Calculated properties

tetragonal gallium phosphate in I$\bar{4}$, uniaxial strain ε = +3.6% along [110] by rSCAN -> calculated VBM–CBM gap 5.47 eV [experimental value: unstrained GaPO4 (P3121): band gap 7.1 eV]